First-principles data

Crystal, Space group, System, Functional, Remark, Result, experiment
KBiRu2O6, Imm2, -1.5% uniaxial strain along [001], vdW-DF-C09, -, electronic density of states near the Fermi level (within about 0.2 eV) 0.607 states/eV per atom; DOS spin polarization near E_F -15.41 %; maximum site-projected spin moment 1.033 μ_B, -
LaYRu6Sn4, P6/mmm, -, BLYP, doubtful, magnetization M 0.16 μB per atom, -
ordered Ga0.25Sc0.75N, "Cm, no. 8", -, GGA-PBE, -, theoretical E_g 1.35 eV, -
SnWS2Se2, "P3m1, no. 156", -, optB88-vdW, -, atomic volume 22.7 Å3/atom, -
CoNi2Cu, "P2/m, no. 10", -2.4% uniaxial strain along [010], EAM (force field), -, "elastic strain energy 4.720 meV per atom; uniaxial stress (+ tensile, − compressive) -5.866 GPa", -
InAl2F9, P4/mmm, at 1.5 GPa, LDA, -, atomic volume 13.5 Å3/atom, -
RbScNiN2, "P-4m2, no. 115", -, MACE-MPA-0 (machine-learned potential), -, atomic volume 18.9 Å3/atom, -
KLaHf2O6, "P4/mmm, no. 123", -, GGA-PBEsol, -, electron band mass 0.56 m₀, -
WTaS3Se, "P3m1, no. 156", -, rVV10, -, electronic density of states near the Fermi level (within about 0.2 eV) 0.434 states/eV per atom, -
Ge2CO6, "C2, no. 5", +0.8% biaxial strain in the (001) plane, GGA-PBEsol, -, longest C bond length in the first coordination shell 1.398 Å; ε_zz (z normal to the (001) plane) -0.635 %, -
Y6InGaC2, Fm-3m, -, PET-MAD-S 1.6 (machine-learned potential), without LO-TO splitting, highest optical phonon frequency at Γ 522 1/cm, -
PbZrBr6, P312, -, GW (G₀W₀@PBE), -, theoretical E_g 4.48 eV, -
GaIn2Sb2As, "P3m1, no. 156", -, TPSS, -, electronic density of states near the Fermi level (within about 0.2 eV) 0.082 states/eV per atom, -
Cs2PbO3, "Cmc2_1, no. 36", -, HSE03, -, theoretical E_g 2.46 eV, -
ordered Sn0.5Si0.5C, "P3m1, no. 156", +1.5% uniaxial strain along [1-100], PET-MAD-S 1.6 (machine-learned potential), -, "elastic strain energy 2.713 meV per atom; uniaxial stress (+ tensile, − compressive) 4.407 GPa", -
Si2GeO6, "C222, no. 21", +2% biaxial strain in the (001) plane, rigid-ion Morse (force field), -, elastic strain energy 4.765 meV per atom; average in-plane stress (tensile positive) 2.547 GPa, -
TlScS2, "P6_3/mmc, no. 194", +1% biaxial strain in the (0001) plane, PET-OMAD-S (machine-learned potential), -, atomic volume 22.5 Å3/atom, -
platinum (Pt), "Fm-3m, no. 225", -, r²SCAN, -, bulk modulus K 273 GPa, bulk modulus 276 GPa (fcc)
GeSb2Se4, "R-3m, no. 166", +1.5% biaxial strain in the (0001) plane, GGA-PBEsol, -, electronic density of states near the Fermi level (within about 0.2 eV) 0.313 states/eV per atom; elastic strain energy 0.413 meV per atom; average in-plane stress (tensile positive) 0.316 GPa, -
MgZnO2, Cm, "+2% biaxial strain in the (100) plane, other dimensions held", HSE06+D3(BJ)-ATM, -, theoretical minimum direct band gap 3.604 eV, "MgZnO2 (alloy, P63mc): band gap 4.5 eV (film)"
In2GaAlP4, "P1, no. 1", P1 order with 58% unlike pairs, GGA-PBEsol, -, density 4.117 g/cm3; ⟨d_NN⟩ 2.405 Å; cell parameter a 7.685 Å; cell length b 7.697 Å; c 7.987 Å, -
BaSrZrTiO6, Pmmm, at 8 GPa, PET-OMat-S (machine-learned potential), -, atomic volume 13.1 Å3/atom, -
Mg3CdZn4O8, "Pm, no. 6", -, SevenNet-0 (machine-learned potential), without LO-TO splitting, highest optical phonon frequency at Γ 551 1/cm, -
ordered Ba0.5Ca0.5F2, "P4/mmm, no. 123", on the lattice of BaSrF4, HSE06@PBE, -, theoretical E_g 8.09 eV, -
TiPt3Si4, "Pm, no. 6", -0.75% biaxial strain in the (001) plane, GGA-PBEsol, "doubtful: the average over energy may be far from the value at the Fermi level itself, and can even change the other way", electronic density of states near the Fermi level (within about 0.2 eV) 0.570 states/eV per atom, -
RuMnCl6, -, free-standing 2D crystal, AM05, doubtful, magnetization M 0.38 μB per atom, -
LiScN2Br2, "P2_1/c, no. 14", -, GGA-PBE, -, electronic density of states near the Fermi level (within about 0.4 eV) 0.355 states/eV per atom, -
tin(IV) fluoride (SnF4), "I4/mmm, no. 139", -, PBE+D3(BJ), -, atomic volume 14.0 Å3/atom, volume 13.01 Å³/atom (diffraction)
monoclinic GaAlO3, C2/m, +5.4% shear strain between [010] and [001], HSE06@PBE, -, theoretical minimum direct band gap 5.381 eV, "GaAlO3 (alloy, R-3c): band gap 6.45 eV (film, XPS energy-loss onset)"
HfZrS4, P2/m, -, PBE+D3(BJ), -, atomic volume 21.6 Å3/atom, -
SrAuSi3, "I4mm, no. 107", -, GGA-PBE, without LO-TO splitting, highest optical phonon frequency at Γ 340 1/cm, -
KNaTa2O6, "P4/mmm, no. 123", -2.4% biaxial strain in the (110) plane, GGA-PBE, -, elastic strain energy 19.01 meV per atom; average in-plane stress (tensile positive) -10.02 GPa, -